Simulation summary

[PBEsol] Al3B4P5As2 in Imm2, +0.75% biaxial strain in the (010) plane: mean atomic volume = 15.8 Å³ per atom
[HSE06] NaLiMgZrSe4 in #10, -1% uniaxial strain along [100]: calculated minimum direct band gap = 1.298 eV, harmonic mean of the directional hole effective masses = 0.457 m₀, E(ε) − E(0) = 0.579 meV/atom, σ_uniaxial (tensile > 0) = -0.827 GPa
[PET-OMAD-S (machine-learned potential)] PtHg8 in #139: mean atomic volume = 20.8 Å³ per atom
[r2SCAN+D3(BJ)] C6H3I3 in #15: mean atomic volume = 18.8 Å³ per atom
[r2SCAN] Sc3GaAl3N7 in #160, +2% uniaxial strain along [1-100], other dimensions held: calculated minimum direct band gap = 2.282 eV
[r2SCAN-L] Rb2CuPo2 in #72: average DOS within approximately ±0.2 eV of the Fermi level = 0.941 states/eV per atom
[r2SCAN] Lu6AsS4 in #63 (remark: without LO-TO splitting): highest-frequency Γ mode without LO–TO splitting = 338 cm⁻¹
[PBEsol] TiTaFeCo in F-43m: mean atomic volume = 13.3 Å³ per atom
[r2SCAN] Ba2TiO3H in #71: mass density = 5.776 g/cm3, nearest-neighbor distance averaged over all atoms = 2.203 angstrom, cell length a = 3.922 angstrom, length of lattice vector b = 4.078 angstrom, c-axis length = 13.36 angstrom, average distance from the Ti site to its 6 nearest neighbors = 1.990 angstrom
[r2SCAN] Fe6CdSi in #166: mean atomic volume = 12.6 Å³ per atom
[LDA] Bi2Se2Te in R3m, +1% biaxial strain in the (0001) plane: calculated energy gap = 0.33 eV; vs measured: unstrained Bi2Se2Te (alloy, R-3m): band gap = 0.25 eV (ARPES at 10-80 K)
[optB86b-vdW] PtZn2Al in #194: formation energy per atom = -0.51 eV per atom
[MS2] magnesium germanium phosphide in #122, at 6 GPa: mean atomic volume = 20.5 Å³ per atom
[DD-r2SCANH] hexagonal lithium peroxide, +0.75% uniaxial strain along [1-100]: calculated energy gap = 6.62 eV; vs measured: unstrained LiO (P63/mmc): optical gap = 3.0 eV (powder, 295 K, UV/Vis diffuse reflectance)
[rev-vdW-DF2] Hf5SSe4Te5 in #156, on the lattice of Pt5SSe4Te5: average DOS within approximately ±0.4 eV of the Fermi level = 0.299 states/eV per atom
[r2SCAN] Ir3AgCu4 in #8, -0.5% biaxial strain in the (001) plane: average DOS within approximately ±0.2 eV of the Fermi level = 1.011 states/eV per atom, E(ε) − E(0) = 0.576 meV/atom, mean in-plane normal stress in the tension-positive convention = -1.458 GPa